First-principles data

O1 Rb1 S2 V2 (space group P4/mmm) by PBEsol => net magnetic moment μ 0.0 μ_B/atom
As3 F3 In2 Sc2 (space group C2) by HSE06 => strong-absorption onset (α = 10 μm⁻¹) 1.847 eV, reflectivity R(λ = 589 nm) 36.29 %, index of refraction at 589 nm 3.827, k at 589 nm 0.853, index of refraction at 193 nm 1.348, k at 193 nm 1.528
Zn2SiO4 (space group I-42d), -2% uniaxial strain along [001] by rigid-ion Morse (force field) => V/N 11 Å³ per atom [experiment: unstrained Zn2SiO4 (R-3): volume = 12.46 Å³/atom (diffraction)]
BaPd4O8 (space group R-3m) by r2SCAN => V/N 16 Å³ per atom
Ti3Se2Te4 (space group P-6m2) by rVV10 => DOS within ~0.2 eV of EF 0.618 states/eV per atom
Hf4Mn2Fe3Co3 (space group C2/m) by MACE-MPA-0 (machine-learned potential) => E_f -0.3 eV atom⁻¹
C2 N2 Ti5 W3 (space group C2) by r2SCAN => E_f -0.8 eV atom⁻¹
Cr1 Se1 (space group P6_3/mmc) by MS0 => E_f -0.5 eV atom⁻¹